DFT results

## NiAs-type ScTe
DFT-PBEsol results
unit-cell edge length a: 4.027 Å
lattice constant c: 6.959 Å
D_calc: 5.865 g cm⁻³
mean nearest-neighbor separation: 2.904 Å
minimum distance between any two atoms: 2.904 Å
experimental value: a = 4.13, c = 6.749 Å (NiAs type), density 5.65 g/cm³ (hexagonal, 298 K)

## NbRh, (110) slab, about 8 Å thick
DFT-PBEsol results
unit-cell edge length a: 3.827 Å
lattice constant b: 4.000 Å
mean nearest-neighbor separation: 2.715 Å
thickness d from the bottommost to the topmost atom: 5.855 Å

## CoCuSn2 [P-3m1]
DFT-PBEsol results
unit-cell edge length a: 3.980 Å
lattice constant c: 5.037 Å
D_calc: 8.650 g cm⁻³
mean nearest-neighbor separation: 2.545 Å
minimum distance between any two atoms: 2.519 Å

## ScInSi2O7 [C2]
DFT-PBEsol results
unit-cell edge length a: 6.570 Å
lattice constant b: 8.581 Å
lattice constant c: 4.717 Å
D_calc: 4.197 g cm⁻³
mean nearest-neighbor separation: 1.720 Å
avg. distance from In to its 6 NNs: 2.180 Å

## α-WP2
DFT-PBE results
unit-cell edge length a: 8.534 Å
lattice constant b: 3.190 Å
lattice constant c: 7.510 Å
D_calc: 9.147 g cm⁻³
mean nearest-neighbor separation: 2.399 Å
β angle of the conventional unit cell: 119.2 deg
experimental value: a = 8.49, b = 3.162, c = 7.456 Å (alpha, monoclinic OsGe2-type, single crystal, single-crystal X-ray diffraction, on the paper's own axes), density 9.3 g/cm³ (α)

## AgCuAs2S2 [Pmn21]
DFT-PBEsol results
unit-cell edge length a: 3.809 Å
lattice constant b: 11.69 Å
lattice constant c: 5.594 Å
D_calc: 5.137 g cm⁻³
mean nearest-neighbor separation: 2.301 Å
minimum distance between any two atoms: 2.243 Å

## ordered Bi2S1.5Te1.5 [Cm]
PBE+D3(BJ) results
unit-cell edge length a: 19.36 Å
lattice constant b: 4.190 Å
lattice constant c: 7.239 Å
D_calc: 7.496 g cm⁻³
mean nearest-neighbor separation: 2.923 Å
β angle of the conventional unit cell: 97.29 deg

## WVS2Te2 [P-6m2], Se_Te center, 1 in 8
PBE+D3(BJ) results
unit-cell edge length a: 3.259 Å
lattice constant c: 13.02 Å
average distance from the impurity site to the 3 nearest atoms: 2.446 Å
volume change per atom: -0.975 %

## hexagonal α-Al2S3, P_S center (site 2 of 3), 1 in 18
DFT-PBE results
unit-cell edge length a: 6.626 Å
lattice constant c: 17.43 Å
average distance from the impurity site to the 3 nearest atoms: 2.408 Å
volume change per atom: 0.798 %

## Ga5AlP6 [C222], C substituting for P (next to 4 Ga), 1 in 12
DFT (r2SCAN) results
unit-cell edge length a: 5.372 Å
lattice constant b: 16.19 Å
lattice constant c: 5.384 Å
average distance from the impurity site to the 4 nearest atoms: 2.029 Å
volume change per atom: -3.947 %

## ZrN [Immm], under +3% of biaxial strain in the (110) plane
DFT-PBEsol results
unit-cell edge length a: 3.153 Å
lattice constant b: 3.315 Å
lattice constant c: 4.689 Å

## ordered Hg0.8Zn0.2Te [Cm]
DFT-PBE results
unit-cell edge length a: 8.035 Å
lattice constant b: 4.641 Å
lattice constant c: 19.17 Å